Calculated properties

Crystal	Symmetry	Case	Method	Remark	Result	experiment
Sc3Y2N5 (010) surface	Immm, orthorhombic	9.4 Å thick film	DFT-PBE	-	electron affinity χ 3.11 eV	-
FePTe3	-	neutral P vacancy in a sheet, 30-atom cell, from the pure elements	DFT-PBEsol	doubtful: it includes the strain energy of another functional's geometry	formation energy E_f 0.01 eV	-
BiIn	P4/nmm, tetragonal	-	DFT-PBE	-	cell volume per atom 31.5 Å3/atom	volume 29.88 Å³/atom (diffraction)
Ta2Mo2SSe7	P3m1	neutral Ta vacancy (next to 3 S and 3 Se), 36-atom cell, from the pure elements	PBE+D3(BJ)	-	formation energy E_f 4.23 eV	-
AuSbTe2 (11-20) surface	R3m, rhombohedral	8.3 Å thick film	DFT-PBEsol	-	surface energy σ 0.49 J/m^2	-
SnBiSbTe4	R3m	Zr substituting for Bi, 1 in 4	rev-vdW-DF2	-	lattice parameter a 4.403 Å; cell length c 41.47 Å; ⟨dNN⟩ (dopant site, 6-fold coordination) 2.956 Å; relative change in volume per atom -0.551 %	-
rutile HfO2	P42/mnm	(110) surface, 3.5 Å film	revPBE	-	work function φ 5.68 eV	HfO2 (phase not stated): work function 2.82 eV (apparent (Richardson) work function, above 1500 K, thermionic emission)
Sc3AlN4	C2/m	neutral Sc vacancy (site 2 of 3), 48-atom cell, from the pure elements	DFT (LDA)	doubtful: it includes the strain energy of another functional's geometry	formation energy E_f 9.89 eV	-
TiSiC2	P63mc, hexagonal	V_C^0 defect (next to 1 Si and 3 Ti), 32-atom host supercell	DFT-PBE	-	mean outward displacement of first-shell atoms from the defect site -0.120 Å; largest displacement of a host atom 0.171 Å	-
ScGaAl2O6	R3	-	MACE-MPA-0+D3(BJ) (machine-learned potential)	-	arithmetic mean of the Voigt and Reuss shear moduli 103.5 GPa; Hill-averaged Young's modulus 266.9 GPa; highest Γ-point phonon frequency of the simulation cell 704.5 cm-1; alloy formation enthalpy from the R-3 parent compounds GaAlO3 and ScAlO3 6.411 meV/atom; Poisson's ratio (Voigt–Reuss–Hill average) 0.289; longitudinal acoustic velocity (polycrystalline average) 8.733 km s⁻¹	-
Al4PN3	-	free-standing 2D crystal	revTPSS	-	IP 4.93 eV	-
rock-salt BaSe (110) surface	-	13.9 Å thick film	DFT-PBE	-	IP 3.87 eV	BaSe (cubic, Fm-3m): ionisation energy 4.7 eV (298 K, photoelectric threshold)
AlInN2 (110) surface	I-42d, tetragonal	8.3 Å thick film	PBE0@PBE	-	calculated bandgap 2.71 eV	Al0.5In0.5N (alloy, wurtzite, P63mc): optical gap 2.56 eV (film, sputtered on sapphire, degenerate n-type 10^20-10^21 cm-3, Burstein-Moss shifted)
rock-salt PbSe	Fm-3m	-	SevenNet-0 (machine-learned potential)	-	highest Γ-point phonon frequency of the simulation cell 47.88 cm-1	-
SnSi3Ge4	Amm2, orthorhombic	-	DFT-PBEsol	-	lattice parameter a 4.022 Å; cell length b 8.056 Å; cell length c 11.39 Å	-
c-BN	-	C_N defect, 1/27 substitution	DFT (LDA)	doubtful: it includes the strain energy of another functional's geometry	substitution energy E_sub 5.26 eV	-
Al2Ga3InN6	P3m1, trigonal	V_Ga^0 defect (site 1 of 3), 36-atom host supercell	DFT-PBEsol	doubtful: the moment doesn't fit the electron count, so bands are partly filled on this k-mesh	net spin magnetic moment per cell 2.113 Bohr magnetons; largest single-site spin moment (m_max) 0.501 Bohr magnetons	-
CaFCl	P3m1	sheet, 1 layer	HSE06@PBE	doubtful	IP 7.15 eV	-
AlScN2 (11-20) surface	R-3m, rhombohedral	9.2 Å thick film	DFT (LDA)	-	electron affinity χ 3.21 eV	-
TiRu2Cu	P4/mmm	(110) surface, 8.7 Å film	DFT (LDA)	-	density of states within about 0.2 eV of the Fermi energy 1.143 states/eV per atom	-
MnSeO3	Pnma	(100) surface, 6.0 Å film	DFT-HSE06	not the ground state	calculated bandgap 3.83 eV	-
MoNbS4	P-6m2, hexagonal	(0001) biaxial strain, ε∥ = +3%	rVV10	-	density of states within about 0.4 eV of the Fermi energy 0.379 states/eV per atom	-
BiSbI6	R3	-	MACE-MPA-0+D3(BJ) (machine-learned potential)	-	heat of formation -0.77 eV atom⁻¹	-
PtSnTe4	P2/m, monoclinic	Te_Pt^0 defect, 24-site supercell, all Δμ = 0 relative to the elemental phases	SCAN	doubtful: it includes the strain energy of another functional's geometry	formation energy E_f 1.75 eV	-
Hf3S4Se2	C2/m, monoclinic	-	PBE+D3(BJ)	-	mh* (harmonic average over directions) 0.293 m_0	-
SnPt2Y2Ge	P-4m2, tetragonal	-	SCAN	-	cell volume per atom 22.7 Å3/atom	-
Ni8CoFe3	Cmmm, orthorhombic	-	DFT-PBE	-	lattice parameter a 4.997 Å; cell length b 14.97 Å; cell length c 3.568 Å	-
Au3Ag	R-3m	neutral Ag vacancy, 32-atom cell	DFT-PBEsol	doubtful	density of states within about 0.4 eV of the Fermi energy 0.356 states/eV per atom	-
SiGe3N4O2	P1, triclinic	C_N defect (site 2 of 4), 1/12 substitution	PET-OMat-S+D3(BJ) (machine-learned potential)	-	substitution energy E_sub 3.09 eV	-
Sn8CuAu (010) surface	C222, orthorhombic	17.4 Å thick film	PW91	-	work function φ 3.89 eV	-
beta-Sn (110) surface	-	6.2 Å thick film	RPBE	-	density of states within about 0.2 eV of the Fermi energy 0.954 states/eV per atom	-
ZrSSe	C2/m	neutral S-on-Se antisite, 36-atom cell	HSE06@PBE	-	calculated max. energy gap near EF 1.560 eV; calculated occupied-unoccupied gap 1.560 eV	ZrSSe (P-3m1): band gap 1.46 eV (single crystal, n-type, approximate)